DFT results

According to hybrid DFT (HSE06), neutral copper at an interstitial site in Cd2SnSiAs4 (I-42m) (32-atom cell) has a density of states N(E) averaged over approximately EF ± 0.4 eV of 0.119 states/eV per atom.
According to DFT (r2SCAN), W3Rh5 (Amm2) has a lattice constant a of 4.389 Å, a lattice constant b of 5.466 Å and a lattice parameter c of 9.568 Å.
According to LDA (VWN), the (110) surface of MnCoPtAl (F-43m) (8.4 Å film) has a density of states N(E) averaged over approximately EF ± 0.2 eV of 0.664 states/eV per atom and a maximum local spin moment of 3.564 μB.
At the hybrid DFT (HSE06) level, a mercury-on-gallium substitution (site 2 of 2) in Ga6N3P2As (C222) (8.33% Hg) (remark: doubtful: the cells may be in different spin or electronic states, so their differences needn't come from the stated change) shows a computed widest gap in the density of states around EF of 0.430 eV.
At the SevenNet-l3i5 (machine-learned potential) level, a chlorine-on-oxygen substitution (site 1 of 9) in GaAlO3 (Cm) (1 in 27) shows an energy of substitution of 5.84 eV.
According to DFT (PBEsol), the (110) surface of Au8Sb (I4/mmm) (12.6 Å film) has a workfunction of 5.10 eV.
At the DD-RSH-CAM level, F substituting for O (site 1 of 2) in BaO2 (Cmce) (1 in 16) (remark: doubtful) shows a computed widest gap in the density of states around EF of 3.687 eV.
According to DFT (PBEsol), the (1 0 0) face of VCoNi2Si5 (Imm2) (3.8 Å film) has a workfunction of 4.65 eV.
According to LDA+U, a vanadium-on-silicon substitution (site 2 of 2) in SiO2 (Ibam) (1 in 12) (remark: doubtful) has a computed widest gap in the density of states around EF of 2.031 eV. In experiments on undoped SiO2 (quartz, P3121), the band gap is 9.0 eV (approximate).
At the DFT (r2SCAN) level, Nb2Mn3Al (P63/mmc) shows a magnetization M of 0.45 μB/atom.
At the DFT (r2SCAN) level, the (0 1 0) face of Mg2RhNiSb2 (Ibam) (18.6 Å film) shows an average nearest-neighbor distance ⟨dNN⟩ of 2.655 Å, a film thickness (nucleus to nucleus) of 15.72 Å and a shortest interatomic distance d_min of 2.596 Å.
At the DFT (r2SCAN) level, the (11-20) surface of InAlSbAs (P3m1) (4.3 Å film) shows an IP of 5.56 eV.
According to DFT (r2SCAN), orthorhombic MnNiGe (Pnma) has a lattice constant a of 6.112 Å, a lattice constant b of 3.662 Å, a lattice parameter c of 7.053 Å, a mass density of 7.837 g cm⁻³, an average nearest-neighbor distance ⟨dNN⟩ of 2.402 Å and a shortest interatomic distance d_min of 2.324 Å. Experimentally, MnNiGe (Pnma) has a = 6.041, b = 3.717, c = 7.078 Å (100 K, synchrotron powder XRD, on the paper's own axes).
At the HSEsol level, a neutral magnesium-on-yttrium antisite defect in Mg2YSnN (P4/mmm) (30-atom cell) shows a density of states N(E) averaged over approximately EF ± 0.4 eV of 0.104 states/eV per atom.
At the DFT (LDA) level, Fe6CoPt2Ni (P4mm) shows a magnetization M of 1.95 μB/atom.
At the DFT (PBEsol) level, Mg5STe2Se2 (Cm) shows a directionally averaged hole effective mass (harmonic mean) of 0.615 m_e and a ΔE_mix vs. Imm2 Mg5SSe4 and Imm2 Mg5STe4 of 8.481 meV/atom.
According to DFT (r2SCAN), a neutral barium-on-lead antisite defect (site 1 of 2) in BaPb2Ti3O9 (Pm) (30-atom cell) has a computed widest gap in the density of states around EF of 2.388 eV and a computed HOMO-LUMO gap of 2.388 eV.
At the r2SCAN+D4 level, a neutral Al-on-P antisite (next to 4 Ga) in Ga3AlP3Sb (Amm2) (32-atom cell, from the pure elements) shows a formation energy E_f of 2.52 eV.
At the DFT (PBEsol) level, K2Au2ZrTe4 (C222) shows a K0 of 27 GPa.
According to DFT (r2SCAN), the (010) surface of NiYb (Pnma) (9.7 Å film) has a workfunction of 3.25 eV.
At the r2SCAN+SOC level, Ga substituting for In in La7In (Fm-3m) (1 in 4) shows a density of states N(E) averaged over approximately EF ± 0.4 eV of 1.359 states/eV per atom.
According to r2SCAN+D3(BJ), a rhodium-on-selenium substitution in β-GaSe (P63/mmc) (1 in 16) has a lattice constant a of 3.760 Å, a lattice parameter c of 15.47 Å, an average of the 3 shortest interatomic distances from the doping site of 2.367 Å and a volumetric strain based on volume per atom of -4.101 %.
According to SevenNet-l3i5 (machine-learned potential), the (11-20) face of GaAl2BP4 (P3m1) (7.4 Å film) has a surface energy per unit area of 0.48 J m⁻².
At the r2SCAN+D3(BJ)-ATM level, the (1 1 0) face of MgLa2Zn (Fm-3m) (13.4 Å film) shows a surface energy per unit area of 0.92 J m⁻².